1. Si (elemental silicon) (space group C2/m, No. 12), +3.6% uniaxial strain along [100]: PBE0@PBE computed Eg (direct) 1.749 eV; vs expt.: unstrained Si (phase not stated): smallest direct gap = 3.4 eV (4.2 K, at the Γ point)
2. AgCl (space group F-43m), +1% uniaxial strain along [110]: GW (G0W0@PBE) computed Eg (direct) 2.802 eV; vs expt.: unstrained AgCl (Fm-3m): smallest direct gap = 5.15 eV (single crystal, direct transition at zone centre)
3. KNaO (space group F-43m), at 5 GPa: GW (G0W0@PBE) computed Eg (direct) 3.964 eV
4. HfSTe, 2D sheet: HSE06 hybrid DFT computed Eg (direct) 1.048 eV
5. Cs2SnGeBr6 (space group P4/m), on the lattice of Cs2SnGeI6: r2SCAN meta-GGA computed Eg (direct) 1.207 eV; vs expt.: unstrained Cs2SnGeBr6 (alloy, Pm-3m): band gap = 1.9 eV (diffuse reflectance)
6. Mg2ZnO3 (space group P-3m1), +2% biaxial strain in the (0001) plane, other dimensions held: PBE0@PBE computed Eg (direct) 4.776 eV
7. Al₂CS (space group P3m1, No. 156): HSE06 hybrid DFT computed Eg (direct) 3.337 eV
8. Mg₃ZnO₄ (space group R3̄m, No. 166), +1% uniaxial strain along [11-20]: r2SCAN meta-GGA computed Eg (direct) 4.079 eV